compound  space group  method  volume [A^3/atom]  experiment
RhTe  P63/mmc  r²SCAN+rVV10  19.7  volume 19.51 Å³/atom (diffraction)